First-principles data

We ran hybrid DFT (HSE06) on a thin (101)-oriented layer of Sr6Sb3O2 (thickness: approx. 15 Å, indexing: ordered cell) and found that its work function Φ is 3.19 eV. When a (11-20)-oriented surface of PdSe [R3m] (film 5.3 angstroms in thickness) is calculated with rMS-RPBEl, the work function Φ is 4.97 eV. When a (11-20)-oriented surface of MoTi3C3N [R3m] (film 4.5 angstroms in thickness) is calculated with hybrid DFT (HSE06), the work function Φ is 3.97 eV. When the (110) surface of BaIrIn2 [Cmcm] (8.2 Å film) is calculated with DFT (PBEsol), the work function Φ is 3.86 eV. When a (110)-oriented surface of Ni5Co [P4/mmm] (film 5.2 angstroms in thickness) is calculated with r2SCAN+SOC, the work function Φ is 4.92 eV. We ran DFT (LDA) on a 2D form of ZrSe2 [P-6m2] (3 monolayers) (remark: doubtful) and found that its work function Φ is 5.94 eV. In experiments on ZrSe2 (P-3m1), the work function is 5.22 eV (single crystal, (001) face, photoemission). When a (010)-oriented surface of CN [Pnnm] (film 7.9 angstroms in thickness) is calculated with BLYP+D3(BJ) (remark: doubtful), the work function Φ is 3.96 eV. We ran rMGGAC on a 2D form of TaHfSe2Te2 [P2/m] (1 layer thick) (remark: doubtful) and found that its work function Φ is 4.71 eV. We ran vdW-DF3-opt2 on a thin (101)-oriented layer of NiTi2 (roughly 14 Å in thickness, a {310} face of the cubic parent, outermost titanium substituted with zirconium) and found that its work function Φ is 3.41 eV. We ran hybrid DFT (HSE06) on the (110) surface of MoRh2Al [P4/mmm] (4.0 Å film) and found that its work function Φ is 4.66 eV. When a (101)-oriented surface of NiPd4Mg5 [P4/mmm] (film 11.8 angstroms in thickness) is calculated with HISS (remark: doubtful), the work function Φ is 3.70 eV. When a (001)-oriented surface of SnCu2In2 [C2/c] (film 5.7 angstroms in thickness) is calculated with DFT (PBEsol), the work function Φ is 4.33 eV. When a (110)-oriented surface of PtTa5 [C2/m] (film 9.5 angstroms in thickness) is calculated with hybrid DFT (HSE06), the work function Φ is 3.66 eV. We ran hybrid DFT (HSE06) on a (001)-oriented surface of Ir2O2F3 [C2/c] (film 13.6 angstroms in thickness) and found that its work function Φ is 6.16 eV. When a (101)-oriented surface of SnAu2 [I4/mmm] (film 17.0 angstroms in thickness) is calculated with HSEsol, the work function Φ is 4.27 eV. We ran DFT (PBEsol) on a (10-10) film of Ti3In3Al2 (about 13 Å thick (on the ordered crystal's own axes), with Rh for the outermost Al) and found that its work function Φ is 4.24 eV. When a (010)-oriented surface of Cu2Ag2TeO6 [C2/m] (film 4.4 angstroms in thickness) is calculated with DFT (PBEsol) (remark: not the ground state), the work function Φ is 5.45 eV. We ran TM on a (100)-oriented surface of V5Ti [Cmmm] (film 8.6 angstroms in thickness) and found that its work function Φ is 4.85 eV. When a (10-10)-oriented surface of Ga3ZnY3Ge2 [P-62m] (film 6.1 angstroms in thickness) is calculated with DFT (LDA), the work function Φ is 3.30 eV. We ran DFT (r2SCAN) on a (001)-oriented surface of In2RhLa [Cmcm] (film 7.9 angstroms in thickness) and found that its work function Φ is 3.88 eV. We ran HLE17 on a (001) film of ScZr8 (about 9 Å thick) and found that its work function Φ is 3.79 eV. When a (11-20)-oriented surface of Ni2PdCo [P-6m2] (film 7.7 angstroms in thickness) is calculated with BEEF-vdW, the work function Φ is 4.79 eV. When a thin (0001)-oriented layer of Sn3Ni2 (~11 Å thick, outermost Ni replaced by Au) is calculated with DFT (r2SCAN), the work function Φ is 4.28 eV. We ran HISS on the (11-20) surface of Sc2N [P63mc] (8.0 Å film) and found that its work function Φ is 3.21 eV.